Computed values

formula & symmetry & case & method & remark & result & experiment \\
\hline
YSc2In2N5 & Cm, no. 8 & +4.5% biaxial strain in the (001) plane & MACE-MPA-0 (machine-learned potential) & - & volume per atom 14 Å³/atom & - \\
ZrPtPdZn & I-4m2, no. 119 & - & PBEsol & doubtful & intrinsic resistivity at 300 K 47 μΩ-cm & - \\
KGeSb & P63mc & - & HSE06 & - & enthalpy of formation -0.3 eV atom⁻¹ & - \\
IrCu2Al & I4/mmm, no. 139 & - & MACE-MPA-0 (machine-learned potential) & - & lowest zone-center optical phonon frequency (negative if imaginary) 114.4 1/cm & - \\
NbCrCo & Imma, no. 74 & at 12 GPa & r²SCAN & - & DOS near EF (about ±0.2 eV) 1.191 states/eV per atom & - \\
TaNb2Mo2Rh & I4mm, no. 107 & - & r2SCAN+SOC & - & volume per atom 16 Å³/atom & - \\
FrPb2F5 & I4/mmm, no. 139 & - & PBEsol & - & CBM effective mass 0.40 m_e & - \\
GaSCl & R3m, no. 160 & - & PET-OMat-S+D3(BJ) (machine-learned potential) & - & orientation-averaged phonon thermal conductivity at room temperature 4.526 W m⁻¹ K⁻¹; in-plane (⊥ c) lattice thermal conductivity at room temperature 6.232 W m⁻¹ K⁻¹; lattice thermal conductivity parallel to c (300 K) 1.112 W m⁻¹ K⁻¹; isotopically pure lattice thermal conductivity κ_pure at room temperature, averaged over x, y and z 4.638 W m⁻¹ K⁻¹ & - \\
MnCoP4 & P2/m, no. 10 & - & TM & - & magnetic moment per atom 0.1 μB per atom & - \\
ScCu2GaO4 & P-3m1 & at 12 GPa & r²SCAN & - & volume strain εV -6.773 % & - \\
CuAgB2S2Se2 & C2, no. 5 & - & r²SCAN & - & calculated VBM–CBM gap 2.0 eV & - \\
BaGe2 & P-3m1, no. 164 & - & HSE12s & - & volume per atom 28 Å³/atom & BaGe2 (I41/amd): volume = 27.93 Å³/atom (diffraction) \\
ZnLaPt2Al2 & P-3m1 & - & SevenNet-l3i5 (machine-learned potential) & without LO-TO splitting & maximum zone-center phonon frequency (no LO-TO splitting) 275 1/cm & - \\
MgHgS2 & I-42d, no. 122 & - & TPSS & - & enthalpy of formation -0.8 eV atom⁻¹ & - \\
Ta3In & Pm-3n, no. 223 & at 6 GPa & MACE-MPA-0 (machine-learned potential) & - & volume per atom 18 Å³/atom & - \\
K2Ti2O5 & C2/m, no. 12 & - & WC & doubtful: it includes the strain energy of another functional's geometry & enthalpy of formation -2.7 eV atom⁻¹ & - \\